Calculated properties

YRuCo2Ga4 (R-3m) was studied in PBEsol+DMFT, where its largest lasting moment of a d shell in the paramagnet equals 0.169 μB, its largest instantaneous moment of a d shell equals 1.419 μB and its mass enhancement of the quasiparticles equals 1.298.
Within optB88-vdW, Zr₁₂Si₄O₃₁F (Cm) (remark: doubtful: the moment doesn't fit the electron count, so bands are partly filled on this k-mesh) is found to have a largest spin moment on one atom of 0.460 μB.
A nanosheet of 3R-tungsten(IV) sulfide (4 layers) was studied in LDA+SOC, where its computed band gap equals 0.95 eV. In experiments on WS2 (R3m), the optical gap is 2.02 eV (film, 1 layer, photoluminescence band centre).
Within DFT-r2SCAN, Rb₂LiHgF₆ (Fm3̄m) is found to have a formation energy of -2.38 eV per atom.